When BeGeN2 (Pmc21) is measured, the band gap is 4.9 eV (powder, diffuse reflectance). According to DFT-HSE06, BeGeN2 (Pna21) has a theoretical minimum direct band gap of 5.03 eV.
At the DFT-HSE06 level, Y3Ge6N11 (P4bm) shows a theoretical minimum direct band gap of 4.19 eV, a theoretical energy gap including spin-orbit interaction of 4.07 eV, a density of 5.28 g/cm³ and an E_hull (compound itself excluded from the hull) of 42 meV per atom.
When In0.25Ga0.75N (alloy, P63mc) is measured, the band gap is 2.55 eV (film, 105 nm, 295 K, optical transmission). At the DFT-HSE06 level, ordered In0.25Ga0.75N (Cm) shows a theoretical minimum direct band gap of 2.21 eV, a theoretical energy gap including spin-orbit interaction of 2.21 eV, a density of 6.39 g/cm³ and an E_hull (compound itself excluded from the hull) of 72 meV per atom.
Experiment gives MgTa2O6 (P42/mnm) a band gap of 4.28 eV (absorption edge in optical transmission). At the DFT-HSE06 level, trirutile-type MgTa2O6 shows a theoretical minimum direct band gap of 4.50 eV, a density of 7.82 g/cm³ and an E_hull (compound itself excluded from the hull) of -37 meV per atom.
According to DFT-HSE06, Be1 Cu2 Sn1 Te4 (I-4) has a theoretical minimum direct band gap of 0.96 eV and a theoretical energy gap including spin-orbit interaction of 0.52 eV.
According to DFT-HSE06, P2 Pt3 S8 (P-3m1) has a theoretical minimum direct band gap of 3.23 eV and a theoretical energy gap including spin-orbit interaction of 2.95 eV.
At the DFT-HSE06 level, O4 Rb2 W1 (C2/m) shows a theoretical minimum direct band gap of 6.45 eV.
At the r²SCAN+U level, VMoO2 (Pc) shows a theoretical minimum direct band gap of 0.30 eV.
According to DFT-HSE06, ordered Hg0.75Zn0.25Te (I-42m) has a theoretical minimum direct band gap of 0.47 eV and a theoretical energy gap including spin-orbit interaction of 0.17 eV.
According to DFT-HSE06, AgIn3Sb2Te2 (P-4m2) has a theoretical minimum direct band gap of 0.39 eV and a theoretical energy gap including spin-orbit interaction of 0.16 eV.
According to DFT-HSE06, Ca2 K2 O7 Si2 (C2/m) has a theoretical minimum direct band gap of 5.26 eV.
When O1 Pb1 (P4/nmm) is measured, the smallest direct gap is 2.84 eV (300 K, optical absorption), the band gap is 1.9 eV (tetragonal alpha-O1 Pb1, optical measurement) and the density is 9.36 g/cm³ (litharge). At the DFT-HSE06 level, O1 Pb1 (P4/nmm) shows a theoretical minimum direct band gap of 2.81 eV, a theoretical energy gap including spin-orbit interaction of 2.55 eV, a density of 8.30 g/cm³ and an E_hull (compound itself excluded from the hull) of -172 meV per atom.
At the DFT-HSE06 level, Hf1 O6 Ti2 (C2/m) shows a theoretical minimum direct band gap of 4.89 eV and a theoretical energy gap including spin-orbit interaction of 4.69 eV.
At the DFT-HSE06 level, ilmenite-type ZnGeO3 shows a theoretical minimum direct band gap of 4.56 eV and a theoretical energy gap including spin-orbit interaction of 4.37 eV.
According to DFT-HSE06, Ba1 K1 P1 S4 (Pnma) has a theoretical minimum direct band gap of 3.45 eV and a theoretical energy gap including spin-orbit interaction of 3.45 eV.
According to DFT-HSE06, Ag2AlBS4 (I-4) has a theoretical minimum direct band gap of 3.42 eV.